DFT results

Calculations on GeC₃Si₆ [No. 8] with PBEsol yield a cell volume per atom of 14.1 Å3/atom. Calculations on GeSi₂O₆ [No. 5] ((001) biaxial strain, ε = -1.6%) with HSE06@PBE yield a theoretical Eg of 6.74 eV. Calculations on NiCoB [No. 69] with SCAN yield a magnetic moment of 0.49 Bohr magnetons per atom. Calculations on Ni₃Pt₃CoMn [No. 115] ((001) biaxial strain, ε = -1.5%) with WC yield a magnetic moment of 0.02 Bohr magnetons per atom. With LDA, we obtain for SnTiBa₂O₆ [No. 123] (under 12 GPa pressure) (remark: doubtful) an electron band mass of 0.63 m_0. With PBE, we obtain for ordered In₀.₂₅Ga₀.₂₅Al₀.₅N [No. 111] a wavenumber of the lowest-lying optical phonon at the Brillouin zone centre (negative if imaginary) of 152.1 cm-1 and an average electronic part of the relative permittivity of 5.757. With PBE, we obtain for Sc₂YLaO₆ [No. 164] a theoretical Eg of 3.33 eV. Calculations on a sheet of Mo2S3Se (+0.5% biaxial strain in its plane) with HSE06 yield a theoretical smallest valence-to-conduction band gap at the same k-point of 2.093 eV. Calculations on B2 CoAl [Pm-3m] with revPBE yield a magnetic moment of 0.00 Bohr magnetons per atom. In the lab, unstrained TiO2 (anatase, I41/amd) shows a smallest direct gap of 3.5 eV. With LDA, we obtain for TiO2 [P3221] (on the lattice of SnO2) a theoretical smallest valence-to-conduction band gap at the same k-point of 3.656 eV. With PBE, we obtain for Nb₂TaN₃ [No. 139] a cell volume per atom of 10.8 Å3/atom. As measured, Mo (Im-3m) has a shear modulus of 125.6 GPa (bcc, polycrystal, 298 K), a Young's modulus of 343 GPa (bcc), a C11 of 460 GPa (single crystal, 293 K, ultrasonic) and a C12 of 163 GPa (body-centered cubic, quoted earlier experiment). With rSCAN, we obtain for molybdenum (Mo) an electronic DOS in a window of about ±0.2 eV centered on the Fermi energy of 0.573 states/eV per atom, an avg. Fermi velocity vF of 8.371 10⁵ m/s, a G_VRH of 125.7 GPa, an E_Hill of 327.4 GPa, a second-order elastic constant C11 of 495.7 GPa and a second-order elastic constant C12 of 165.4 GPa. With SCAN, we obtain for a freestanding sheet of ordered As₂S₁.₅Se₁.₅ an ionization potential of 5.77 eV. In the lab, unstrained Be2RbBO3F2 (R32) shows an optical gap of 7.75 eV (UV absorption edge). Calculations on Be₂RbBO₃F₂ [No. 155] (using the CsBe₂BO₃F₂ cell parameters) with HSE06@PBE yield a theoretical Eg of 7.18 eV. With r²SCAN, we obtain for Pd2PtNiGe2 [P-6m2] (remark: doubtful: it includes the strain energy of another functional's geometry) a formation energy from the elements of -0.30 eV per atom. With r²SCAN, we obtain for Fe₂CaS₄ [No. 141] (remark: doubtful: the average over energy may be far from the value at the Fermi level itself, and can even change the other way) an electronic DOS in a window of about ±0.4 eV centered on the Fermi energy of 0.608 states/eV per atom. With PBE, we obtain for ordered GeS₀.₂₅Se₁.₇₅ [No. 5] ((010) biaxial strain, ε = +1%) a cell volume per atom of 29.6 Å3/atom. Calculations on Sr2ZnWO6 [P21/c] (+1.5% biaxial strain in the (001) plane) with WC yield an energy difference ΔE with respect to the unstrained lattice of 3.637 meV per atom and a mean in-plane stress σ∥ (positive = tensile) of 3.092 GPa. Measurements on unstrained BaSe (NaCl type, Fm-3m) find a smallest direct gap of 3.66 eV (single crystal, 2 K, direct gap at X point). With HSE06, we obtain for B1 barium selenide (+2.4% (001) biaxial strain, out-of-plane dimension fixed) a theoretical smallest valence-to-conduction band gap at the same k-point of 3.267 eV. Calculations on ordered PbZr₀.₅Ti₀.₅O₃ [No. 107] ((001) biaxial strain, ε = -1.6%) with r²SCAN (remark: doubtful) yield a mean in-plane stress σ∥ (positive = tensile) of -2.842 GPa. Experimentally, Fe (bcc, Im-3m) has a Young's modulus of 211.4 GPa. Experimentally, Fe (α, bcc, Im-3m) has a shear modulus of 84 GPa. With PET-OMat-S (machine-learned potential), we obtain for hcp iron a G_VRH of 130.1 GPa, an E_Hill of 322.3 GPa, a second-order elastic constant C11 of 406.7 GPa, a second-order elastic constant C12 of 116.3 GPa, a second-order elastic constant C13 of 101.9 GPa and a second-order elastic constant C33 of 398.8 GPa. With rev-vdW-DF2, we obtain for PtSnZrSe₆ [No. 146] ((0001) biaxial strain, ε = -0.8%) an energy difference ΔE with respect to the unstrained lattice of 0.962 meV per atom and a mean in-plane stress σ∥ (positive = tensile) of -0.760 GPa. With TPSS, we obtain for Rh₆ScC₂S₂ [No. 6] ((100) biaxial strain, ε = +1%) an electronic DOS in a window of about ±0.4 eV centered on the Fermi energy of 0.572 states/eV per atom. With PET-OMAD-S (machine-learned potential), we obtain for CdAs2 [I4122] (+2% biaxial strain in the (001) plane, other dimensions held) an energy difference ΔE with respect to the unstrained lattice of 4.814 meV per atom and a mean in-plane stress σ∥ (positive = tensile) of 1.486 GPa. Calculations on BaSr2Zr3O9 [P4/mmm] with MACE-MPA-0 (machine-learned potential) (remark: without LO-TO splitting) yield an ω_max(Γ) of 792 cm-1. Calculations on NbTi₂N₃ [No. 59] with r²SCAN yield a formation energy from the elements of -1.71 eV per atom. With CHGNet 0.3.0 (machine-learned potential), we obtain for ordered Sc₀.₂₅In₀.₅Ga₀.₂₅N [No. 156] ((0001) biaxial strain, ε = +1.2%) a cell volume per atom of 14.8 Å3/atom. When CuCl (P63mc) is measured, the volume is 21.25 Å³/atom (diffraction). With revPBE, we obtain for rocksalt cuprous chloride a cell volume per atom of 17.8 Å3/atom. Calculations on AlBiO₃ [No. 160] (+0.75% uniaxial deformation along [112̄0]) with PW91 yield an electron band mass of 0.32 m_0. With HSE06, we obtain for In2GaAs3 [I-4m2] (-2.4% biaxial strain in the (001) plane, other dimensions held) a theoretical Eg of 0.61 eV. Calculations on Na₄TeO₅ [No. 2] ((001) biaxial strain, ε = +1.2%) with PBEsol yield an energy difference ΔE with respect to the unstrained lattice of 1.127 meV per atom and a mean in-plane stress σ∥ (positive = tensile) of 1.423 GPa. With MACE-MPA-0+D3(BJ) (machine-learned potential), we obtain for AlB₇As₈ [No. 42] a cell volume per atom of 19.2 Å3/atom.